Calculated properties

Within r²SCAN+rVV10, alpha-arsenic telluride is found to have a magnetic moment per atom of 0.00 μ_B/atom. Er2NiSb2 [#115] was studied in r²SCAN (remark: 4f moments left out), where its magnetic moment per atom equals 0.00 μ_B/atom. Measurements on CuTaS3 (Pnma) find a band gap of 1.24 eV (photoluminescence). Within HSE, CuTaS3 [#62] is found to have a theoretical smallest direct band-gap energy E_g,dir of 1.18 eV. Within HSE, NaBaSb [#189] is found to have a theoretical electronic band gap of 1.37 eV.